TaSbO4 (Pnna): theory against experiment

Volume: experiment: 13.37 Å³/atom (diffraction) | calculated: PBE 14.13 Å³/atom; r2SCAN+rVV10 13.48 Å³/atom; HSE06+D3 13.26 Å³/atom; r2SCANh 13.59 Å³/atom; HSE06 13.69 Å³/atom; r2SCAN 13.69 Å³/atom; MACE-MPA-0 (machine-learned potential) 14.27 Å³/atom